Calculated properties

We ran PBEsol on Pb$_2$ZrTiO$_6$ (R3m, No. 160) and found that its atomic volume is 13.3 Å3/atom.
When TiNiGe$_2$ (Pmn2$_1$, No. 31) (under biaxial strain of -2.25% in the (001) plane, other dimensions fixed) is calculated with r2SCAN, the DOS near E$_F$ (about ±0.2 eV) is 0.350 states/eV per atom, the E$_{strain}$ is 13.19 meV/atom and the average in-plane stress (σ$_{xx}$ + σ$_{yy}$)/2 (tensile > 0) is -6.383 GPa.
When AlP$_3$N$_4$ (Pmm2, No. 25) is calculated with r2SCAN+rVV10, the DOS near E$_F$ (about ±0.2 eV) is 0.243 states/eV per atom.
When D022-ordered Ni$_3$Cr is calculated with PET-OMat-S (machine-learned potential) (remark: not the ground state), the atomic volume is 11.0 Å3/atom.
We ran r2SCAN on TiSiC$_2$ (P6$_3$mc, No. 186) and found that its electron effective mass is 0.70 m₀.
When wurtzite CuCl (P6$_3$mc, No. 186) is calculated with LDA (remark: without LO-TO splitting), the highest phonon wavenumber at q = 0 (without LO–TO splitting) is 291 cm-1. Measurements on CuCl (F-43m) find a highest zone-centre phonon of 173 cm⁻¹ (single crystal, 80 K, Raman).
When Ge$_2$SnSiO$_8$ (Pmmm, No. 47) is calculated with r2SCAN, the hole eff. mass (directional harmonic avg.) is 1.490 m₀.
When Ni3S4 (Fd-3m) is calculated with PBEsol, the cell parameter a is 9.308 angstrom, the ρ is 5.013 g/cm3, the average distance from each atom to its closest neighbor is 2.180 angstrom, the shortest Ni–neighbor distance in the first coordination shell is 2.152 angstrom and the largest Ni–ligand distance in the first coordination shell is 2.251 angstrom. Measurements on it find a = 9.48 Å and a density of 4.77 g/cm³ (polydymite).